With DFT (r2SCAN), we obtain for a nickel atom occupying a cadmium lattice site (Ni_Cd) in alpha-CdP2 (1-in-8 replacement) an a-axis lattice constant of 9.611 Å, a length of lattice vector b of 5.385 Å, a lattice parameter c of 5.181 Å, an avg. dopant–NN distance (4 neighbors) of 2.244 Å and a ΔV/V (per-atom volumes) of -4.531 %.
With DFT (r2SCAN), we obtain for MgFeBi2O6 (space group R3) an a-axis lattice constant of 5.547 Å and a lattice parameter c of 13.77 Å.
With DFT (r2SCAN), we obtain for an iron atom occupying a cobalt lattice site (Fe_Co) in TaCoCuAl (space group P4mm) (1-in-8 replacement) an a-axis lattice constant of 2.819 Å, a lattice parameter c of 6.616 Å, an avg. dopant–NN distance (13 neighbors) of 2.658 Å and a ΔV/V (per-atom volumes) of 0.143 %.
Calculations on NiPbF6 (space group R-3) with DFT (r2SCAN) yield an a-axis lattice constant of 5.105 Å and a lattice parameter c of 14.20 Å. When it is measured, a = 5.21, c = 14 Å.
With DFT (r2SCAN), we obtain for Bi substituting for Cd in stannite Cu2CdSnS4 (space group I-42m) (1 in 4) an a-axis lattice constant of 5.650 Å, a lattice parameter c of 10.91 Å, an avg. dopant–NN distance (4 neighbors) of 2.717 Å and a ΔV/V (per-atom volumes) of 2.664 %.
With r²SCAN+rVV10, we obtain for ordered PdTe1.5Se0.5 (space group P2_1) an a-axis lattice constant of 6.523 Å, a length of lattice vector b of 6.531 Å and a lattice parameter c of 6.564 Å.
Calculations on a platinum atom occupying an yttrium lattice site (Pt_Y) in CrB-type YSi (space group Cmcm) (25% Pt doping) with DFT (r2SCAN) yield an a-axis lattice constant of 4.418 Å, a length of lattice vector b of 10.28 Å, a lattice parameter c of 3.786 Å, an avg. dopant–NN distance (7 neighbors) of 2.840 Å and a ΔV/V (per-atom volumes) of -1.991 %.
Calculations on Na substituting for In in chalcopyrite CuInS2 (space group I-42d) (1 in 10) with DFT (r2SCAN) yield an a-axis lattice constant of 5.524 Å, a lattice parameter c of 11.16 Å, an avg. dopant–NN distance (4 neighbors) of 2.632 Å and a ΔV/V (per-atom volumes) of 0.362 %.